Calculated properties

crystal & symmetry & case & method & remark & result & measured \\
\hline
tetragonal Co$_{2}$PtPd$_{5}$ & P4/mmm, tetragonal & - & PET-OMat-S (machine-learned potential) & - & lowest optical phonon at the zone centre (negative if imaginary) 97.55 cm⁻¹ & - \\
cubic Li$_{3}$Ga & Fm$\bar{3}$m, cubic & in the Li$_{3}$Ag lattice & DFT-PBE & - & lowest optical phonon at the zone centre (negative if imaginary) 186.1 cm⁻¹ & - \\
tetragonal ZrSi$_{5}$N$_{8}$ & I$\bar{4}$, tetragonal & - & PET-OMat-S (machine-learned potential) & - & lowest optical phonon at the zone centre (negative if imaginary) 96.92 cm⁻¹ & - \\
Cu2Sc2S3Se & C2 & - & PET-OMat-S (machine-learned potential) & - & lowest optical phonon at the zone centre (negative if imaginary) 55.67 cm⁻¹ & - \\
orthorhombic ordered Si$_{0.5}$Ge$_{0.5}$ & Pmma, orthorhombic & uniaxial [001] strain of -1.6% & DFT-PBE & - & lowest optical phonon at the zone centre (negative if imaginary) 97.41 cm⁻¹ & - \\
tetragonal Ga$_{4}$Al$_{3}$As$_{6}$P & I$\bar{4}$m2, tetragonal & - & MACE-MPA-0 (machine-learned potential) & - & lowest optical phonon at the zone centre (negative if imaginary) 47.91 cm⁻¹ & - \\
rhombohedral Bi$_{2}$ScAlO$_{6}$ & R3, rhombohedral & - & MACE-MPA-0 (machine-learned potential) & - & lowest optical phonon at the zone centre (negative if imaginary) 70.48 cm⁻¹ & - \\
orthorhombic RuVO$_{4}$ & Cmmm, orthorhombic & - & SevenNet-0 (machine-learned potential) & doubtful: it relaxed to a cell whose proportions differ from the given one's by over 8% & lowest optical phonon at the zone centre (negative if imaginary) 74.72 cm⁻¹ & - \\
cubic perovskite barium zirconium oxide & - & ε$_{biax}$ = +1.6% in the (110) plane, all other strains zero & DFT-PBE & - & lowest optical phonon at the zone centre (negative if imaginary) 72.23 cm⁻¹; mean electronic relative permittivity 4.888 & unstrained BaZrO3 (Pm-3m): electronic permittivity = 4 \\
orthorhombic NaLuTi$_{2}$O$_{6}$ & Amm2, orthorhombic & - & DFT-PBE & - & lowest optical phonon at the zone centre (negative if imaginary) -80.32 cm⁻¹ & - \\
Hf3NbC4 & Pm-3m & - & PET-OMat-S (machine-learned potential) & - & lowest optical phonon at the zone centre (negative if imaginary) 154.6 cm⁻¹ & - \\
orthorhombic ordered Ge$_{0.25}$Si$_{0.75}$O$_{2}$ & Immm, orthorhombic & under +6.75% shear between [010] and [100] & DFT-r2SCAN & - & lowest optical phonon at the zone centre (negative if imaginary) 209.4 cm⁻¹ & - \\
rhombohedral ordered Sn$_{0.3}$Si$_{0.7}$ & R3m, rhombohedral & - & GFN1-xTB (tight binding) & - & lowest optical phonon at the zone centre (negative if imaginary) 28.81 cm⁻¹ & - \\
3C-SiC & F-43m & +3% uniaxial strain along [110] & GFN1-xTB (tight binding) & - & lowest optical phonon at the zone centre (negative if imaginary) 649.4 cm⁻¹ & - \\
nickeline (nickel monoarsenide) & - & under 2.5 GPa pressure & PET-MAD-S 1.6 (machine-learned potential) & - & lowest optical phonon at the zone centre (negative if imaginary) 121.1 cm⁻¹ & - \\
rhombohedral ordered InGa$_{0.5}$Al$_{0.5}$S$_{3}$ & R3, rhombohedral & - & SevenNet-0 (machine-learned potential) & - & lowest optical phonon at the zone centre (negative if imaginary) 43.43 cm⁻¹ & - \\
trigonal ordered Mg$_{0.25}$Zn$_{0.75}$S$_{0.5}$Se$_{0.5}$ & P3m1, trigonal & - & DFT-PBE & - & lowest optical phonon at the zone centre (negative if imaginary) 44.34 cm⁻¹ & - \\
1T-hafnium(IV) selenide & P$\bar{3}$m1, trigonal & - & MACE-MPA-0+D3(BJ) (machine-learned potential) & - & lowest optical phonon at the zone centre (negative if imaginary) 121.6 cm⁻¹ & - \\
MgZnO2 & P3m1 & +2.4% biaxial strain in the (0001) plane, other dimensions held & DFT-PBE & - & lowest optical phonon at the zone centre (negative if imaginary) 135.2 cm⁻¹; mean electronic relative permittivity 3.865 & - \\
tetragonal ordered Sc$_{0.6}$In$_{0.4}$N & I4/mmm, tetragonal & - & r²SCAN+D3(BJ) & - & lowest optical phonon at the zone centre (negative if imaginary) 113.5 cm⁻¹ & - \\
half-Heusler TaFeSb & - & - & DFT-r2SCAN & - & lowest optical phonon at the zone centre (negative if imaginary) 181.8 cm⁻¹ & - \\
tetragonal lanthanum aluminium oxide & I4/mcm, tetragonal & - & DFT-PBEsol & - & lowest optical phonon at the zone centre (negative if imaginary) -27.41 cm⁻¹; mean electronic relative permittivity 4.761 & LaAlO3 (phase not stated): electronic permittivity = 4 \\
rhombohedral MoSeTe & R3m, rhombohedral & (0001)-plane biaxial strain: -1.2% & PBE+D3(BJ) & - & lowest optical phonon at the zone centre (negative if imaginary) 139.0 cm⁻¹ & - \\
trigonal ordered Hf$_{0.5}$Zr$_{0.5}$S$_{2}$ & P$\bar{3}$m1, trigonal & under 4 GPa pressure & PBE+D3(BJ) & - & lowest optical phonon at the zone centre (negative if imaginary) 42.36 cm⁻¹ & - \\
orthorhombic Mn$_{3}$Fe$_{5}$ & Cmm2, orthorhombic & - & MACE-MPA-0 (machine-learned potential) & - & lowest optical phonon at the zone centre (negative if imaginary) 46.68 cm⁻¹ & - \\
white tin (elemental tin) & - & (001)-plane biaxial strain: -2% & PET-MAD-S 1.6 (machine-learned potential) & - & lowest optical phonon at the zone centre (negative if imaginary) 34.38 cm⁻¹ & - \\
orthorhombic MnFePt$_{2}$ & Pmmm, orthorhombic & - & MACE-MPA-0 (machine-learned potential) & not the ground state & lowest optical phonon at the zone centre (negative if imaginary) 92.08 cm⁻¹ & - \\
trigonal ordered Al$_{0.5}$Ga$_{0.5}$N & P3m1, trigonal & uniaxial [1$\bar{1}$00] strain of -0.5% & DFT-PBE & - & lowest optical phonon at the zone centre (negative if imaginary) 181.2 cm⁻¹; mean electronic relative permittivity 5.181; long-wavelength refractive index (mean over directions) 2.276 & Al0.5Ga0.5N (alloy, P63mc): electronic permittivity = 4.4 (film, in the basal plane, infrared ellipsometry) \\
CaSnO2 & P4mm & - & optB88-vdW & - & lowest optical phonon at the zone centre (negative if imaginary) 148.4 cm⁻¹ & - \\
tetragonal Sc$_{2}$Al$_{3}$GaN$_{6}$ & P4mm, tetragonal & - & SevenNet-0 (machine-learned potential) & - & lowest optical phonon at the zone centre (negative if imaginary) 52.15 cm⁻¹ & - \\
B2 ScRu & - & ε$_{biax}$ = +3% in the (111) plane, all other strains zero & PET-OMAD-S (machine-learned potential) & - & lowest optical phonon at the zone centre (negative if imaginary) 189.3 cm⁻¹ & - \\
CuAu-I ordered Ga$_{0.5}$In$_{0.5}$As & - & (001)-plane biaxial strain: +0.5% & DFT (LDA) & - & lowest optical phonon at the zone centre (negative if imaginary) 56.28 cm⁻¹ & - \\